tetragonal Ta₄TiC₅ (I4/m) by r2SCAN -> E_form -0.79 eV atom⁻¹
tetragonal PtMn₃ (I4/mmm) by r2SCAN -> E_form -0.48 eV atom⁻¹
triclinic MgZnSe₄C₄N₄ (P1̄) by r2SCAN -> E_form 0.02 eV atom⁻¹
LiPbSCl (P4/mmm) by r2SCAN -> E_form -1.21 eV atom⁻¹
NaAlF4 (Cmcm) by r2SCAN -> E_form -3.60 eV atom⁻¹
rhombohedral Sn₂Pt₃Li (R3̄m) by r2SCAN -> E_form -0.57 eV atom⁻¹
cubic Tl₄TbNa₃ (Im3̄m) by r2SCAN -> E_form -0.27 eV atom⁻¹
PbTiS3 (P21/c) by r2SCAN -> E_form -1.15 eV atom⁻¹
monoclinic Zn₂NH₂Br₃ (Pc) by r2SCAN+rVV10 -> E_form -0.79 eV atom⁻¹
C14 Laves phase Re₂Sc by r2SCAN -> E_form -0.38 eV atom⁻¹
tetragonal ScAgS₂ (I4₁md) by r2SCAN -> E_form -1.38 eV atom⁻¹
trigonal Nb₄Ba₅O₁₅ (P3̄m1) by r2SCAN+rVV10 -> E_form -3.28 eV atom⁻¹
orthorhombic KPH₂ (Imm2) by r2SCAN -> E_form -0.35 eV atom⁻¹
SbOCl (P21/m) by r2SCAN+D4 -> E_form -1.30 eV atom⁻¹; vs lab value: SbOCl (P21/c): formation enthalpy = -374 kJ/mol (single crystal, 298 K)
trigonal SnKSb (P3m1) by r2SCAN+rVV10 -> E_form -0.42 eV atom⁻¹
rhombohedral TiHfCa₂O₆ (R3), without spin polarization by r2SCAN -> E_form -3.52 eV atom⁻¹
rhombohedral TiMg₂GeO₆ (R3) by r2SCAN -> E_form -2.77 eV atom⁻¹
hexagonal KNO₃ (P6₃/mmc) by r2SCAN -> E_form -1.03 eV atom⁻¹; vs lab value: KNO3 (Pnma): formation enthalpy = -494.5 kJ/mol (298.15 K, National Bureau of Standards evaluation of thermochemical measurements)
tetragonal Pd₂CsAs₂ (P4/mmm) by r2SCAN -> E_form -0.44 eV atom⁻¹
orthorhombic Rb₂As₃ (Fmmm) by r2SCAN -> E_form -0.55 eV atom⁻¹
zinc-blende AlSb, without spin polarization by r2SCAN -> E_form -0.26 eV atom⁻¹; vs lab value: AlSb (F-43m): formation enthalpy = -12.034 kcal/mol, or -0.26092 eV/atom (298 K)
rhombohedral AlScCO (R3̄m) by optB86b-vdW -> E_form -1.85 eV atom⁻¹
CaAl2As2 (P63/mmc) by r2SCAN+rVV10 -> E_form -0.82 eV atom⁻¹
tetragonal ZrHoSb (I4/mmm) by r2SCAN+rVV10 -> E_form -0.94 eV atom⁻¹
tetragonal Zn₁₂Li (I4/mmm) by r2SCAN -> E_form -0.04 eV atom⁻¹
zinc-blende GaP (F-43m) by HSE06 -> E_form -0.52 eV atom⁻¹; vs lab value: formation enthalpy = -24.9 kcal/mol (sphalerite, 298 K, from cell with black phosphorus, emf)
orthorhombic NbO₅P by r2SCAN -> E_form -2.69 eV atom⁻¹
tetragonal PNCl₂ (I4̄2d) by r2SCAN+D4 -> E_form -0.75 eV atom⁻¹; vs lab value: P4N4Cl8 (phase not stated): formation enthalpy = -259.2 kcal/mol (relative to white phosphorus)
CsSnH2(HF2)F2 (P-1), no spin by r2SCAN+rVV10 -> E_form -1.79 eV atom⁻¹
tetragonal InTa₅Hf₂ (P4/mmm) by r2SCAN -> E_form -0.06 eV atom⁻¹
CsBaIrH6 (F-43m) by r2SCAN -> E_form -0.58 eV atom⁻¹
LiBa3N (P63/mmc) by r2SCAN+rVV10 -> E_form -0.40 eV atom⁻¹